DFT-LDA run on scandium chloride (ScCl₃) (R3̄, No. 148), freestanding sheet, 3-layer finished: electron affinity = 4.63 eV
GGA-PBE run on Sb₂POCl(100) surface (P4/nmm, No. 129), film 7.8 angstroms in thickness finished: electron affinity = 4.18 eV
PBE+D3 run on SnSSe (P3m1), sheet, 3 layers (remark: doubtful) finished: electron affinity = 5.28 eV
PBE+D3(BJ) run on BiSbSeTe₂ (P2/m, No. 10), freestanding sheet, 3-layer finished: electron affinity = 4.51 eV
LAK run on GeSSe (P3m1, No. 156), freestanding sheet, 3-layer (remark: doubtful) finished: electron affinity = 5.45 eV
HSE06@PBE run on α-germanium selenide (Pnma, No. 62), freestanding sheet, 4-layer finished: electron affinity = 3.50 eV [measured: GeSe (Pnma): electron affinity = 4.27 eV (ionisation energy less the band gap)]
DFT-LDA run on MgZnO₂, thin (110)-oriented layer, parent-cubic {100} orientation, thickness of about 8 Å, with replacement of the outermost zinc by tin finished: electron affinity = 2.94 eV
GGA-PBEsol run on SrCaTi₂O₆(100) surface (I4̄2m, No. 121), film 5.4 angstroms in thickness finished: electron affinity = 2.39 eV
DFT-LDA run on rhombohedral aluminum carbide(112̄0) surface (R3̄m, No. 166), film 6.6 angstroms in thickness finished: electron affinity = 3.56 eV
r²SCAN run on zincblende gallium phosphide(110) surface, film 3.8 angstroms in thickness finished: electron affinity = 3.70 eV [measured: electron affinity = 3.45 eV (single crystal, (110) face, cleaved surface, approximate preliminary value, photoemission)]
GGA-PBE run on boron nitride (BN) (P6̄m2, No. 187), freestanding sheet, 3-layer finished: electron affinity = 1.36 eV [measured: BN (cubic, F-43m): electron affinity = -0.3 eV]
GGA-PBE run on Al₂PSb(112̄0) surface (R3m, No. 160), film 10.3 angstroms in thickness finished: electron affinity = 4.40 eV
DFT-LDA run on indium monotelluride (InTe) (P6₃/mmc, No. 194), freestanding sheet, 2-layer finished: electron affinity = 4.20 eV
r²SCAN run on Pb2STe (R-3m), (11-20) surface, 8.7 Å film finished: electron affinity = 3.48 eV
GGA-PBE run on CaAl2Si2-type BaCd₂As₂(101̄1) surface, film 10.6 angstroms in thickness finished: electron affinity = 3.15 eV
HSE run on lutetium tantalate (LuTaO₄) (Pc, No. 7), (010) slab, film 5.0 angstroms in thickness finished: electron affinity = 2.85 eV
GGA-PBE run on Hf₃S₃Te₂Se (P31m, No. 157), freestanding sheet, 2-layer (remark: doubtful) finished: electron affinity = 4.77 eV
GGA-PBEsol run on zincblende SiGe(110) surface, slab thickness 5.9 Å, H-passivated finished: electron affinity = 3.24 eV
GGA-PBE run on InAl2P3 (Imm2), (010) surface, 11.9 Å film finished: electron affinity = 4.42 eV
PBE0@PBE run on AlBN₂(112̄0) surface (P3m1, No. 156), film 4.3 angstroms in thickness finished: electron affinity = 2.31 eV
DFT-LDA run on alpha-quartz germanium dioxide(0001) surface (P3₂21, No. 154), film 7.5 angstroms in thickness finished: electron affinity = 5.61 eV
r²SCAN run on Ga₄AlSb₅(100) surface (Imm2, No. 44), film 6.5 angstroms in thickness finished: electron affinity = 4.61 eV
GGA-PBE run on In₂GaNAs₂(100) surface (Imm2, No. 44), film 7.8 angstroms in thickness finished: electron affinity = 4.18 eV
r²SCAN run on Al₂PAs(112̄0) surface (R3m, No. 160), film 9.9 angstroms in thickness finished: electron affinity = 4.62 eV
GGA-PBEsol run on InAlPAs (R3m), (11-20) surface, 4.1 Å film finished: electron affinity = 3.76 eV
revPBE run on orthorhombic magnesium silicon nitride(100) surface (Pna2₁, No. 33), film 13.3 angstroms in thickness finished: electron affinity = 2.39 eV
GGA-PBE run on hexagonal zinc telluride(112̄0) surface (P6₃mc, No. 186), film 8.7 angstroms in thickness finished: electron affinity = 3.41 eV [measured: ZnTe (F-43m): electron affinity = 3.5 eV (approximate value)]
HSE run on matlockite (PbFCl), (100) slab, film 6.1 angstroms in thickness finished: electron affinity = 2.52 eV
GGA-PBE run on tetragonal SrTiO3 (I4/mcm), (100) surface, 8.3 Å film finished: electron affinity = 3.65 eV [measured: SrTiO3 (perovskite, Pm-3m): electron affinity = 4.1 eV (single crystal)]
HSE06@PBE run on AlNbN2Br2 (Pm), sheet, 2 layers (remark: doubtful) finished: electron affinity = 3.80 eV
HSE run on SrCa₃Cd₄Br₁₆, freestanding sheet finished: electron affinity = 3.73 eV
PBE+D3 run on beta-InSe (P63/mmc), sheet, 3 layers finished: electron affinity = 4.59 eV [measured: InSe (layered, R3m): electron affinity = 4.45 eV (few layers)]